Computed values

Task: estimate the DFT (r2SCAN) result for ZrZn4Sb2As2 (No. 123) (biaxially strained by -3% in the (001) plane).
Answer: theoretical band gap Eg 0.0 eV

Q: What does DFT (PBE) give for VCoNiSi (I-4m2) (at 16 GPa)?
A: The mean atomic volume is 11 Å3/atom.

Task: estimate the DFT (PBEsol) result for Ge3S2Se (No. 164).
Answer: ΔEf -0.3 eV per atom

Q: What does r2SCAN+rVV10 give for PbGe3Se4 (No. 6) (remark: doubtful)?
A: The me* is 0.50 m_0.

Q: What does rev-vdW-DF2 give for Sn2PbO3 (No. 129) (-1.5% [001] uniaxial strain)?
A: The mean atomic volume is 19 Å3/atom.

Q: What does DFT (r2SCAN) give for a 2D form of ReSSe?
A: The N(E) within ~0.2 eV of EF is 1.052 states/eV per atom.

Q: What does vdW-DF-C09 give for strontium hexaboride (No. 221) (-1.6% [110] uniaxial strain) (remark: without LO-TO splitting)?
A: The highest phonon wavenumber at q = 0 (without LO–TO splitting) is 1274 1/cm.

Q: What does DFT (PBEsol) give for ZnCa3F8 (No. 65) (-3.6% equibiaxial strain in (100), other strain components zero)?
A: The theoretical band gap Eg is 5.7 eV.

Task: estimate the DFT (LDA) result for Li2GeTeO6 (No. 146) (biaxially strained by -1.5% in the (11-20) plane).
Answer: me* 0.56 m_0

Q: What does hybrid DFT (HSE06) give for In3GaP4 (P-43m)?
A: The theoretical band gap Eg is 1.7 eV.
Measurements on In0.75Ga0.25P (P63mc) find a band gap of 1.6 eV (nanostructure, 10 K, photoluminescence assigned to band-to-band emission).

Q: What does DFT (PBEsol) give for ordered Sc0.5In0.5N (No. 166) (+1.5% [0001] uniaxial strain)?
A: The mean atomic volume is 12 Å3/atom.

Q: What does DFT (PBE) give for tin (No. 59) (remark: doubtful)?
A: The energy relative to the Pm-3m phase is -36.46 meV/atom.